Simulation summary

Crystal; Symmetry; Case; Theory; Remark; Result; measured
Pb2Si2CGe3; Cmm2; -; DFT-r2SCAN; doubtful: it includes the strain energy of another functional's geometry; heat of formation 0.44 eV/atom; -
zinc-blende InP; F-43m; +1.6% uniaxial strain along [001]; DFT-PBEsol; -; "crystallographic density D_x 4.739 g/cm^3; average nearest-neighbour interatomic distance 2.551 Å; shortest P nearest-neighbour distance 2.551 Å; longest P bond length in the first coordination shell 2.551 Å; average strain perpendicular to the loading direction -0.562 %"; unstrained InP (F-43m): density = 4.81 g/cm³
BiPO4; I41/amd; -; DFT-PBEsol; -; volume 13.1 Å3/atom; BiPO4 (P21/m): volume = 13.44 Å³/atom (diffraction)
Cu2 Se4 Ti1 Zn1; I-42m; at p = 4 GPa; DFT-r2SCAN; -; volume 20.9 Å3/atom; -
Ca3 Hg2; P4/mbm; under biaxial strain of -0.75% in the (110) plane; DFT-PBE; -; strain perpendicular to the (110) plane 0.712 %; -
Al1 In1 O6 Zn3; R3m; uniaxial [1-100] strain of -3.6%, laterally clamped; PET-OMat-S (machine-learned potential); -; "energy relative to the unstrained structure 10.80 meV per atom; uniaxial stress (tension positive) -8.203 GPa"; -
Ba1 O6 Pb1 Zr2; Pmm2; under biaxial strain of +1.5% in the (010) plane; DFT-PBE; -; volume 15.3 Å3/atom; -
C2 W1 Zr1; P4/mmm; lattice fixed to that of ZrTaC2; DFT-r2SCAN; -; Debye temperature from elastic wave velocities 597.2 K; -
Ba2 Ca1 Hf3 O9; Amm2; uniaxial [100] strain of +1.2%; DFT-PBE; doubtful; reciprocal of the direction-averaged inverse hole effective mass 1.317 mₑ; -
C2 N3 Nb3 Ta2; Amm2; -; PET-MAD-S 1.6 (machine-learned potential); -; K_0 259 GPa; -
wurtzite ZnO; P63mc; -; DFT-PBE; -; volume 12.4 Å3/atom; volume = 11.80 Å³/atom (diffraction)
Bi1 Mn1 S3; C2/m; under biaxial strain of +0.75% in the (010) plane; r2SCAN+rVV10; -; maximum local spin moment 3.043 μ_B; -
cubic perovskite potassium niobate; -; -; WC; -; volume 12.7 Å3/atom; KNbO3 (P4mm): volume = 12.98 Å³/atom (diffraction)
tetradymite-type Sb2SeTe2; -; uniaxial [11-20] strain of +1.5%; DFT (LDA); -; volume 29.6 Å3/atom; unstrained Sb2SeTe2 (R-3m): volume = 30.32 Å³/atom (302 K, diffraction)
C4 Mo3 Si2 Ti3; P3m1; under biaxial strain of +1.6% in the (0001) plane; DFT-PBEsol; -; "electronic density of states near the Fermi level (within about 0.4 eV) 0.495 states/eV per atom; energy relative to the unstrained structure 5.584 meV per atom; ⟨σ_∥⟩ (tension positive) 5.090 GPa"; -
As1 B6 N5; Cm; -; DFT-r2SCAN; doubtful: two programs disagree under PBEsol; calculated VBM–CBM gap 0.82 eV; -